Calculated properties

Task: estimate the PBEsol result for VFe (Pm-3m).
Answer: V/N 11.4 A^3/atom
Measurements on it find a volume of 12.32 Å³/atom (diffraction).

Q: What does PBEsol give for Sr2Pd2Ga (Fdd2)?
A: The V/N is 23.5 A^3/atom.

Task: estimate the PET-OMAD-S (machine-learned potential) result for Ca$_4$Pt$_4$AlCd (Pmmn) (periodic 2/2 multilayer).
Answer: V/N 21.3 A^3/atom

Q: What does r2SCAN+SOC give for Sc2RuCu (Fm-3m)?
A: The calculated band gap is 0.00 eV.

Task: estimate the MS-PBEl result for Hf2RuRh (P4/mmm) (3 + 3 superlattice) (remark: doubtful: the cells may differ in a second way, such as a distortion that only some of them made, so their differences needn't come from the stated change).
Answer: electronic density of states near the Fermi level (within about 0.4 eV) 0.586 states/eV per atom

Task: estimate the PBEsol result for BaCaSeTe (P2$_1$/m).
Answer: formation energy from the elements -1.85 eV per atom

Q: What does HSE06 give for LiLuPdSi (F-43m)?
A: The directionally averaged hole effective mass (harmonic mean) is 0.203 m_e.

Task: estimate the PBEsol result for CeZrS4 (P4/mmm) (1 + 1 superlattice).
Answer: formation energy from the elements -1.56 eV per atom